First-principles data

monoclinic MgMn2HgTe4 (space group Pm, monoclinic) by PET-OMat-S (machine-learned potential) (remark: not the ground state) → V/N 34 Å^3/atom
hexagonal calcium selenide (space group P6_3/mmc, hexagonal) by WC → V/N 26 Å^3/atom
Hf2TaN3 (space group C2/m) by HSE06 hybrid DFT → V/N 11 Å^3/atom
orthorhombic MoCo2 (space group Cmcm, orthorhombic) by HISS+SOC → V/N 12 Å^3/atom
InGa2B2P5 (space group R3m) by DFT (PBEsol) → V/N 17 Å^3/atom
monoclinic ordered Mg0.6Zn0.4O (space group C2/m, monoclinic), -1.5% biaxial strain in the (010) plane by r²SCAN+D3(BJ) → V/N 9 Å^3/atom
orthorhombic Pb4Se2STe (space group Cmmm, orthorhombic) by GFN1-xTB (tight binding) → V/N 26 Å^3/atom
Ba2Mg2SiGe (space group Pmc21) by r2SCAN meta-GGA → V/N 28 Å^3/atom
orthorhombic ordered Cs0.75Rb0.25I (space group Cmmm, orthorhombic) by DFT (PBEsol) → V/N 54 Å^3/atom
wurtzite beryllium sulfide by r2SCAN meta-GGA → V/N 14 Å^3/atom
MgZnSSe (space group R3m), -1.6% biaxial strain in the (10-10) plane by PET-OMat-S+D3(BJ) (machine-learned potential) → V/N 22 Å^3/atom
monoclinic Cu2Ga2STe3 (space group C2, monoclinic), +2% biaxial strain in the (001) plane by N12 → V/N 25 Å^3/atom
orthorhombic GaAl3Sb2As2 (space group Pmm2, orthorhombic) by r²SCAN+D4 → V/N 26 Å^3/atom
HfZrN2O (space group I4mm) by DFT (PBEsol) → V/N 17 Å^3/atom
orthorhombic tantalum dioxyfluoride (space group Imma, orthorhombic) by PET-OMAD-S (machine-learned potential) → V/N 15 Å^3/atom
monoclinic Ba3Sr3S2Se4 (space group C2, monoclinic) by HISS → V/N 32 Å^3/atom
tetragonal ZrNi2P2 (space group I4/mmm, tetragonal), +1% biaxial strain in the (100) plane by optB86b-vdW → V/N 13 Å^3/atom
tetragonal ScB3As4 (space group P-4m2, tetragonal) by GFN1-xTB (tight binding) (remark: doubtful: it relaxed to a cell whose proportions differ from the given one's by over 8%) → V/N 14 Å^3/atom
chalcopyrite ZnSnP2 (space group I-42d), -0.8% uniaxial strain along [001] by HSE06 hybrid DFT → V/N 23 Å^3/atom
tetragonal molybdenum monoboride (space group I4_1/amd, tetragonal), -0.8% biaxial strain in the (100) plane by r2SCAN meta-GGA → V/N 10 Å^3/atom [lab value: unstrained MoB (I41/amd): volume = 10.23 Å³/atom (diffraction)]
rhombohedral VTiCN (space group R3m, rhombohedral) by r²SCAN+rVV10 → V/N 9 Å^3/atom
monoclinic CaMg2Ga2N4 (space group Cm, monoclinic) by PET-MAD-S 1.6 (machine-learned potential) → V/N 12 Å^3/atom
orthorhombic ZrTiSi2O8 (space group Immm, orthorhombic) by PET-OMAD-S (machine-learned potential) → V/N 10 Å^3/atom
AuSb (space group P21/m) by rev-vdW-DF2 → V/N 23 Å^3/atom